Calculated properties

PBEsol gives Fr9Bi2Sb [Immm] (-2.25% biaxial strain in the (010) plane, other dimensions held) a theoretical E_gap of 0.00 eV.
rev-vdW-DF2 predicts that Ti3S4SeTe [P3m1] (at 4 GPa) has a mean atomic volume of 18.8 Å3/atom.
rev-vdW-DF2 predicts that InGaAlTe3 [Cm] (+2.4% biaxial strain in the (001) plane) has a theoretical E_gap of 0.95 eV.
PBEsol predicts that Na2UO4 [Pbam] (+1.5% shear strain between [100] and [010]) has an εs of 10.8.
r²SCAN gives Ba2MnP2O8 [C2/m] (-1.6% biaxial strain in the (001) plane) a highest spin magnetic moment among all atomic sites of 4.274 Bohr magnetons, a strain energy Es of 4.154 meV atom⁻¹ and an average in-plane stress (σxx + σyy)/2 (tensile > 0) of -2.596 GPa.
PBEsol gives Sc2FeZn4Ge2 [I4/mmm] (spins alternating (001) planes) a mean atomic volume of 16.4 Å3/atom.
PET-OMat-S (machine-learned potential) predicts that VAsSiO [Pmma] has a mean atomic volume of 15.0 Å3/atom.
When NpCuSe2 (P21/c) is measured, the volume is 21.90 Å³/atom (100 K, diffraction). LDA predicts that NpCuSe2 [P21/c] has a mean atomic volume of 19.5 Å3/atom.
r²SCAN gives a free-standing 2D crystal of GeBiSbTe4 (+2.4% biaxial strain in its plane) (remark: doubtful) a conduction band minimum below the vacuum level of 5.19 eV.
SevenNet-l3i5 (machine-learned potential) gives La3TaSe7 [Cmcm] a bulk elastic modulus of 39 GPa.
r²SCAN predicts that LaLuCu2O4 [P-3m1] has a mean atomic volume of 16.4 Å3/atom.
PBEsol predicts that Ti2Ta5 [R-3m] (on the lattice of Ti2Mo5) has an electronic DOS in a window of about ±0.2 eV centered on the Fermi energy of 1.463 states/eV per atom.